UPdAs$_{2}$ (space group P4/nmm, #129) | DFT-PBEsol | net magnetic moment 0.00 μB/atom
C$_{6}$H$_{5}$NO$_{3}$ (space group P2$_{1}$/m, #11), at 1 GPa | rev-vdW-DF2 | mean electron effective mass 2.19 m_e
Sc$_{6}$RuSe$_{2}$ (space group P$\bar{6}$2m, #189), at 12 GPa | DFT-PBEsol | density of states within about 0.2 eV of the Fermi level 0.851 states/eV per atom
Ga$_{4}$AlSb$_{5}$ (space group Cm, #8) | DFT-PBEsol (remark: doubtful: it relaxed to a cell whose proportions differ from the given one's by over 8%) | elastic constant C33 104.4 GPa | elastic constant C44 26.84 GPa | Poisson's ratio (Hill average) 0.255 | Vickers hardness (empirical estimate) 4.613 GPa | longitudinal speed of sound in a polycrystal 4.190 km/s | transverse speed of sound in a polycrystal 2.403 km/s
UCoP$_{2}$ (space group P4/nmm, #129) | DFT-HSE06 (remark: doubtful: it includes the strain energy of another functional's geometry) | formation energy -0.94 eV/atom
CsCaClBr$_{2}$ (space group Cmcm, #63) | DFT (LDA) | formation energy -2.35 eV/atom
RbCuMnTe$_{2}$ (space group I$\bar{4}$m2, #119), +2.4% uniaxial strain along [001] | DFT-HSE06 | mean transverse strain -0.453 %
BaAl$_{2}$HfO$_{6}$ (space group I$\bar{4}$2m, #121) | MACE-MPA-0 (machine-learned potential) | lowest optical phonon at the zone centre (negative if imaginary) -217.7 cm⁻¹
Mn$_{2}$Ga$_{5}$ (space group P4/mbm, #127) | DFT-HSE06 | density of states within about 0.4 eV of the Fermi level 0.348 states/eV per atom | spin polarisation near the Fermi level -12.91 % | largest spin moment on one atom 3.743 μB; vs observed: ordered moment 1.777 μB (for Mn, neutron diffraction)
Bi$_{3}$SbSe$_{2}$Te$_{4}$ (space group Pm, #6), +1% biaxial strain in the (010) plane | rev-vdW-DF2 (remark: doubtful: the gap is so narrow that the bands may be crossed or inverted) | calculated smallest direct gap 0.112 eV
CaPt$_{4}$In$_{2}$Sn (space group R$\bar{3}$m, #166) | DFT-PBEsol | volume 18.3 Å³/atom
VPd$_{6}$Au$_{2}$ (space group C2/m, #12) | HSE12s | density of states within about 0.2 eV of the Fermi level 0.360 states/eV per atom | spin polarisation near the Fermi level -36.22 % | largest spin moment on one atom 2.504 μB
tetragonal BeAg2GeS4 (space group I-4) | DFT-PBEsol | formation energy -0.45 eV/atom
V$_{2}$CSb (space group P6$_{3}$/mmc, #194) | DFT-HSE06 (remark: without LO-TO splitting) | highest zone-center phonon frequency 676 cm-1
ZrCrSi$_{4}$C$_{6}$ (space group Pmm2, #25) | MACE-MPA-0 (machine-learned potential) (remark: without LO-TO splitting) | highest zone-center phonon frequency 793 cm-1
LaIr$_{2}$Zn$_{2}$ (space group I4/mmm, #139) | HISS | calculated band gap 0.00 eV
U$_{2}$Co$_{3}$Si (space group P6$_{3}$/mmc, #194), +1.2% biaxial strain in the (0001) plane | MACE-MPA-0 (machine-learned potential) | energy relative to the unstrained cell 3.896 meV/atom | mean in-plane stress, positive in tension 3.696 GPa
UNi$_{2}$ (space group Cmcm, #63) | SevenNet-0 (machine-learned potential) | lowest optical phonon at the zone centre (negative if imaginary) 50.81 cm⁻¹
PbNi$_{2}$Cl$_{6}$ (space group P$\bar{3}$1m, #162) | DFT-PBEsol | hole mass (harmonic mean over directions) 0.975 m_e | largest spin moment on one atom 1.409 μB
HfCrAl$_{6}$ (space group P4/mmm, #123) | DFT (LDA) | net magnetic moment 0.16 μB/atom
Au$_{2}$InGa$_{2}$ (space group P6$_{3}$/mmc, #194), +3% uniaxial strain along [0001] | DFT-r2SCAN | mean transverse strain -0.942 %
Pb$_{2}$Cd$_{2}$SnSe$_{5}$ (space group P1, #1) | SG4 (remark: doubtful: it includes the strain energy of another functional's geometry) | energy relative to the C2/m order -1.584 meV/atom
GaAlAs$_{2}$ (space group R3m, #160) | DFT-PBEsol | mean electron effective mass 0.06 m_e
Ir$_{7}$Hg (space group Fm$\bar{3}$m, #225), -0.5% biaxial strain in the (111) plane | DFT-r2SCAN | reflectance at 589 nm 75.66 % | refractive index at 589 nm 2.411 | extinction coefficient at 589 nm 5.290 | refractive index at 193 nm 1.185 | extinction coefficient at 193 nm 1.826
SrCa$_{3}$MgIn$_{3}$ (space group R3m, #160), R3m order with 25% unlike pairs | DFT-PBEsol | volume 28.9 Å³/atom
NbPd$_{2}$ (space group Immm, #71), +3% uniaxial strain along [100] | DFT-PBEsol | volume 15.4 Å³/atom
LaAu$_{2}$Li$_{2}$ (space group I4/mmm, #139) | CHGNet 0.3.0 (machine-learned potential) (remark: doubtful: it relaxed to a cell whose proportions differ from the given one's by over 8%) | volume 21.2 Å³/atom
rock-salt GeS (space group Fm-3m) | DFT-r2SCAN | formation energy -0.15 eV/atom; vs observed: GeS (orthorhombic, Pnma): formation enthalpy -69 kJ/mol
ZrSnTe$_{10}$ (space group Amm2, #38), at 8 GPa | MS-B86bl | density of states within about 0.4 eV of the Fermi level 0.431 states/eV per atom
Rb$_{2}$GeSb$_{2}$ (space group Ibam, #72), on the lattice of Rb2SnSb2 | DD-RSH-CAM | calculated smallest direct gap 1.372 eV
In$_{5}$AlP$_{2}$As$_{4}$ (space group P4mm, #99) | TM | density of states within about 0.4 eV of the Fermi level 0.439 states/eV per atom
TaNbS$_{4}$ (space group P$\bar{3}$m1, #164), +2% biaxial strain in the (0001) plane, other dimensions held | HSE06+D3(BJ) | density of states within about 0.4 eV of the Fermi level 0.589 states/eV per atom | energy relative to the unstrained cell 12.19 meV/atom | mean in-plane stress, positive in tension 5.412 GPa